First-principles data

With MS-B86bl, we obtain for TiCrC(11-20) (space group R3m) (8.9 Å thick layer) (remark: doubtful: it includes the strain energy of another functional's geometry) a surface energy σ of 2.75 J m⁻².
Calculations on neutral antisite indium on the tin sublattice (next to 3 Ag, 3 In and 6 Sn) in Ag3In7Sn2 (space group P3m1) (36-site supercell, all Δμ = 0 relative to the elemental phases) with r2SCAN meta-GGA (remark: doubtful: it includes the strain energy of another functional's geometry) yield a formation enthalpy of -0.16 eV.
With HISS, we obtain for an ultrathin sheet of CaS2O6 (space group R3) (layer count 1) a calculated smallest valence-to-conduction band gap at the same k-point of 8.449 eV.
Calculations on a neutral Na vacancy in NaH3O2 (space group Pbca) (48-atom cell) with rVV10 yield a net spin magnetic moment per cell of 0.999 μ_B.
With HSE06 hybrid DFT, we obtain for Pt2Cu(001) (space group Pnma) (4.1 Å thick layer) a density of electronic states g(E) within roughly 0.2 eV on either side of the Fermi level of 0.803 states/eV per atom.
Calculations on Zn4S3Te(11-20) (space group R3m) (7.8 Å thick layer) with HSE06 hybrid DFT yield a calculated band gap Eg of 2.82 eV.
With HSE06 hybrid DFT, we obtain for a silver-for-titanium substitution (site 2 of 2) in La4Ti3O12 (space group R-3) (1 out of 6) a calculated largest energy gap near the Fermi level of 1.948 eV, a calculated energy gap between occupied and unoccupied states of 1.948 eV, a net spin magnetic moment per cell of 1 μ_B and a largest on-site spin moment of 0.650 μ_B. When La4Ti3O12 (R-3) is measured, the optical gap is 3.9 eV (at an unstated temperature, from a diffuse-reflectance Tauc plot, on a powder).
Calculations on ScRhPtSn (space group I-4m2) with HSE06 hybrid DFT yield a density of electronic states g(E) within roughly 0.2 eV on either side of the Fermi level of 0.182 states/eV per atom and an average electron speed at the Fermi level of 4.617 10⁵ m/s.